Computed values

Within PET-OMat-S (machine-learned potential), ScSi<sub>2</sub>NbO<sub>8</sub> (#119) is found to have a volume of 10.7 Å^3/atom.
Cs<sub>2</sub>HgBr (#63) was studied in r2SCAN+SOC, where its volume equals 50.4 Å^3/atom.
Within SevenNet-0 (machine-learned potential), HfMoGe (#62) ((010) in-plane biaxial strain of -1%) is found to have a volume of 17.4 Å^3/atom.
Within HISS, BaZnAl<sub>3</sub> (#107) is found to have a volume of 22.6 Å^3/atom.
Within r²SCAN, TiZn<sub>5</sub> (#10) is found to have a volume of 14.4 Å^3/atom.
Li<sub>2</sub>PbGeCl<sub>6</sub> (#146) was studied in r2SCAN+rVV10, where its volume equals 23.6 Å^3/atom.
Within r2SCAN+SOC, Ga3P2As (C222) is found to have a volume of 21.0 Å^3/atom.
Within GGA-PBEsol, Nb<sub>3</sub>VC<sub>2</sub>N<sub>2</sub> (#166) is found to have a volume of 10.3 Å^3/atom.
In the lab, TiPt (Pm-3m) shows a volume of 16.26 Å³/atom (diffraction). B19 TiPt (#51) was studied in LAK, where its volume equals 15.8 Å^3/atom.
Within GGA-PBEsol, Bi<sub>3</sub>PS<sub>2</sub> (#71) is found to have a volume of 24.4 Å^3/atom.
Within GGA-PBEsol, ScTa<sub>3</sub>Nb<sub>4</sub> (#123) is found to have a volume of 18.0 Å^3/atom.
Experimentally, Au3Cu (Pm-3m) has a volume of 15.58 Å³/atom (diffraction). Au<sub>3</sub>Cu (#65) was studied in EAM (force field), where its volume equals 15.8 Å^3/atom.
BaSrBiSbO<sub>6</sub> (#146) was studied in SCAN, where its volume equals 15.2 Å^3/atom.
InAl<sub>2</sub>PAs<sub>2</sub> (#44) was studied in MACE-MPA-0 (machine-learned potential), where its volume equals 24.3 Å^3/atom.
Within HSE, Cu<sub>2</sub>ZnCl<sub>4</sub> (#121) is found to have a volume of 23.0 Å^3/atom.
Hf<sub>2</sub>ZrTi<sub>3</sub>N<sub>6</sub> (#12) (12 GPa) was studied in TM, where its volume equals 10.2 Å^3/atom.
Measurements on unstrained Si (Fd-3m) find a volume of 20.02 Å³/atom (298 K, diffraction). hexagonal diamond Si (#194) ((0001) in-plane biaxial strain of -1.5%) was studied in EDIP (force field), where its volume equals 19.6 Å^3/atom.
Within HSE, TiNb4 (R-3m) is found to have a volume of 17.7 Å^3/atom.
Within r²SCAN, Ba2Sb2O7 (Imma) is found to have a volume of 14.8 Å^3/atom.
K<sub>3</sub>MgCoBiO<sub>6</sub> (#5) was studied in HSEsol, where its volume equals 13.2 Å^3/atom.
In experiments on AgIn2 (I4/mcm), the volume is 22.17 Å³/atom (diffraction). AgIn<sub>2</sub> (#166) was studied in GGA-PBEsol, where its volume equals 22.1 Å^3/atom.
Within r2SCAN+D3(BJ), Sc<sub>2</sub>S (#129) is found to have a volume of 20.1 Å^3/atom.
TiMo<sub>3</sub> (#129) was studied in N12, where its volume equals 15.4 Å^3/atom.
BaSc2O2 (I4/mmm) was studied in DFT-LDA, where its volume equals 22.7 Å^3/atom.
Within r²SCAN, InAlSb2 (P-4m2) (-1.6% biaxial strain in the (001) plane) is found to have a volume of 31.7 Å^3/atom.
Within HSE, ZrSc<sub>2</sub>Pt<sub>3</sub>Pd<sub>3</sub>In<sub>3</sub> (#44) ((100) in-plane biaxial strain of +1%) is found to have a volume of 17.8 Å^3/atom.
In5N2P2As (R3m) (+2.4% biaxial strain in the (0001) plane) was studied in PET-MAD-S 1.6 (machine-learned potential), where its volume equals 22.5 Å^3/atom.
CrNi<sub>5</sub> (#65) was studied in HSE (remark: doubtful), where its volume equals 11.8 Å^3/atom.
Within HSE03, CaNi<sub>2</sub>AgZn<sub>2</sub> (#164) is found to have a volume of 17.0 Å^3/atom.
Within GGA-PBEsol, Ta3N (P-6m2) is found to have a volume of 14.5 Å^3/atom.
Within r²SCAN, Nb<sub>2</sub>Pd<sub>3</sub> (#71) (under uniaxial strain of -3% in the [010] direction) is found to have a volume of 15.8 Å^3/atom.
ZrRhAs (#216) was studied in GGA-PBEsol, where its volume equals 18.3 Å^3/atom.